DFT results

HSE06 run on Mg2MoO6W in R3, N at the O position (site 2 of 2), 1-in-24 replacement finished: density of states within about 0.4 eV of the Fermi energy = 0.009 states/eV per atom, total spin moment per cell = 9 μB, maximum atom-resolved spin moment = 1.858 μB
PBEsol run on AgCl in R3m, Cu at the Ag position (site 1 of 4), 1-in-16 replacement finished: calculated max. energy gap near EF = 0.591 eV, calculated electronic gap between occupied and empty levels = 0.591 eV [measured: undoped AgCl (Fm-3m): band gap 3.0 eV]
SOGGA run on Al2Ga2P3Sb in P3m1 finished: second-order elastic constant C33 = 155.5 GPa, second-order elastic constant C44 = 30.97 GPa, Poisson's ratio (Voigt–Reuss–Hill average) = 0.297, estimated Vickers hardness (empirical correlation) = 5.354 GPa
optB88-vdW run on Cu6LaPd6 in C2/m, neutral N interstitial defect, 26-atom simulation cell finished: density of states within about 0.4 eV of the Fermi energy = 0.409 states/eV per atom
rev-vdW-DF2 run on ZrPdTe4 in P-3m1, neutral Te-on-Zr antisite, 24-atom cell finished: density of states within about 0.4 eV of the Fermi energy = 0.454 states/eV per atom
r²SCAN run on SrNiGe3 in I4mm, (100) surface, 4.3 Å film finished: work function φ = 3.84 eV
r2SCAN+SOC run on GePt2Si(1 0 0) slab in Pmc2_1, t_film = 9.1 Å finished: work function φ = 4.93 eV
r2SCAN+SOC run on Cu4Pt3(1 0 0) slab in I4/mmm, t_film = 4.1 Å finished: density of states within about 0.2 eV of the Fermi energy = 0.820 states/eV per atom
PET-OMAD-S (machine-learned potential) run on Cu2S3Si in Cmc2_1 finished: volume = 17.0 A^3/atom
PBEsol run on Ga3GeSr2Zn4 in C222, neutral Zn monovacancy (site 2 of 3), 30-atom supercell, elemental reference states finished: defect formation energy = 1.31 eV
HSE06 run on CaPt4Sn2Y in P-6m2 finished: density of states within about 0.2 eV of the Fermi energy = 0.411 states/eV per atom
HSE06 run on Al3AuPt2Zr3(10-10) slab in P-62m, t_film = 11.8 Å finished: calculated band gap = 0.00 eV
LDA run on Hf2Ir3Mg(1 0 1) slab in P4/mmm, t_film = 15.0 Å finished: work function φ = 3.99 eV
SevenNet-0 (machine-learned potential) run on Ge2HfSi6Ti3 in C2, Sb at the Ge position (10-fold site), 1-in-6 replacement finished: ΔE_sub = 0.77 eV
r²SCAN run on CaMnRuGe2 in I-4m2, Zr substituting for Ca, 1 in 5 finished: cell parameter a = 4.015 Å, unit-cell parameter c = 10.85 Å, average of the 16 shortest interatomic distances from the doping site = 3.228 Å, relative change in volume per atom = -2.374 %
PBEsol run on Pb3S2Se4Sn3 in P-3m1, Bi at the Sn position (site 1 of 2), 1-in-12 replacement finished: calculated electronic gap between occupied and empty levels = 0.000 eV